compound; symmetry; system; functional; remark; result; experimental value
Sn6Ge5Si; P3m1; -; DFT-PBEsol; -; density of states within about 0.4 eV of the Fermi level 0.201 states/eV per atom; -
Co3Zn2Ge2; -; (0001) film, about 13 Å thick (on the ordered crystal's own axes), with Hg for the outermost Zn; DFT-HSE06; -; density of states within about 0.2 eV of the Fermi level 0.377 states/eV per atom; -
TiMoAl2(010) surface; Imm2; 10.5 Å thin film; PET-OMat-S (machine-learned potential); -; surface energy 1.8 J/m2; -
Sc6PtS2; P-62m; -; HSEsol; -; volume 19 Å³/atom; -
orthorhombic BaSi2; Pnma; Na substituting for Si (site 2 of 3), 1 in 16; evGW0@r2SCAN; doubtful; "calculated widest gap near the Fermi level 0.392 eV; calculated gap between filled and empty levels 0.392 eV"; undoped BaSi2 (Pnma): band gap 1.3 eV
Se2O; C2; -; r2SCAN+rVV10; -; volume 20 Å³/atom; -
MoRh2Co; Pmm2; -; DFT-PBEsol; -; volume 13 Å³/atom; -
Hf2ZrNb2S10; P3m1; neutral interstitial Li atom, 45-atom supercell, referenced to the pure elements; HSE06+D3(BJ); doubtful: it includes the strain energy of another functional's geometry; formation energy -2.1 eV; -
La3Co2Ga3(010) surface; C2/m; 4.4 Å thin film; DFT-PBEsol; -; surface energy 1.2 J/m2; -
AgAl2Te4; P-42m; neutral interstitial Te, 28-atom supercell, referenced to the pure elements; WC; doubtful: it includes the strain energy of another functional's geometry; formation energy 0.6 eV; -
wurtzstannite Cu2CdGeS4; -; Ga-for-Ge substitution, 1 of 4 replaced; DFT (LDA); doubtful: it includes the strain energy of another functional's geometry; substitution energy -0.6 eV; -
Ga7AlTe4Se4; P3m1; Si-for-Ga substitution (site 5 of 7), 1 of 21 replaced; r2SCAN+rVV10; -; substitution energy 1.6 eV; -
SrIrSi(001) surface; P213; 6.4 Å thin film; DFT (LDA); -; work function 3.0 eV; -
Mo; Im-3m; Ti substituting for Mo, 1 in 32; PET-MAD-S 1.6 (machine-learned potential); -; substitution energy -0.9 eV; -
TaFe; Pm-3m; (110) surface, 6.4 Å film; EAM (force field); -; surface energy 2.4 J/m2; -
SiS2; -; Ga substituting for Si in a sheet, 6.25% Ga; DFT-PBEsol; doubtful; "net spin moment of the cell 0.463 μB; largest spin moment on one atom 0.025 μB"; -
Ag2PbBr4(110) surface; C2/m; 8.5 Å thin film; SG4; doubtful: it includes the strain energy of another functional's geometry; surface energy 0.1 J/m2; -
GaAl3Sb4; Pm; -; CAM-B3LYP; -; "calculated widest gap near the Fermi level 3.447 eV; calculated gap between filled and empty levels 3.447 eV"; -
NbMoS2Se2; Cm; -; TM; -; density of states within about 0.2 eV of the Fermi level 0.551 states/eV per atom; -
CsMgBr3(10-10) surface; P63/mmc; 19.6 Å thin film; WC; doubtful: it includes the strain energy of another functional's geometry; surface energy 0.1 J/m2; -
SnGe4Se3Te2; Cm; neutral Se vacancy (site 1 of 3), 30-atom cell, from the pure elements; OFR2; doubtful: it includes the strain energy of another functional's geometry; formation energy 2.3 eV; -
YAg8; I4/mmm; -; PET-MAD-S 1.6 (machine-learned potential); -; lowest optical phonon at the zone centre (negative if imaginary) 64.29 cm⁻¹; -
Ca3Ag2F8(001) surface; P2/m; 9.6 Å thin film; DFT-HSE06; -; electron affinity 2.9 eV; -
CsAsH(010) surface; C2/m; 11.3 Å thin film; PET-OMAD-S (machine-learned potential); -; surface energy 0.3 J/m2; -
C15 YbFe2; Fd-3m; -; DFT-r2SCAN; 4f moments left out; "density of states within about 0.4 eV of the Fermi level 1.055 states/eV per atom; spin polarisation near the Fermi level -58.41 %; largest spin moment on one atom 2.387 μB"; -
Cd3Mg3Se5Te; Cm; -; PET-MAD-S 1.6+D3(BJ) (machine-learned potential); -; volume 28 Å³/atom; -
InBP2(11-20) surface; R3m; 9.1 Å thin film; HISS; -; calculated smallest direct gap 1.610 eV; -
GdCu; Pm-3m; (110) surface, 14.6 Å film; HSEsol; -; work function 3.1 eV; -
La2YLuO6; R3; neutral Y-on-La antisite (site 1 of 2), periodic cell with 30 atoms; RS-DDH; -; "calculated widest gap near the Fermi level 6.091 eV; calculated gap between filled and empty levels 6.091 eV"; -
GdSF; P4/nmm; -; DFT-HSE06; -; "calculated widest gap near the Fermi level 1.799 eV; calculated gap between filled and empty levels 1.799 eV; largest spin moment on one atom 6.978 μB"; band gap 2.53 eV (optical absorption edge)
Y2CoZn(110) surface; Fm-3m; 7.2 Å thin film; DFT (LDA); doubtful: it includes the strain energy of another functional's geometry; surface energy 1.3 J/m2; -
PdAuSn4; P4/mmm; Ga-for-Sn substitution, 1 of 16 replaced; DFT-r2SCAN; -; density of states within about 0.4 eV of the Fermi level 0.385 states/eV per atom; -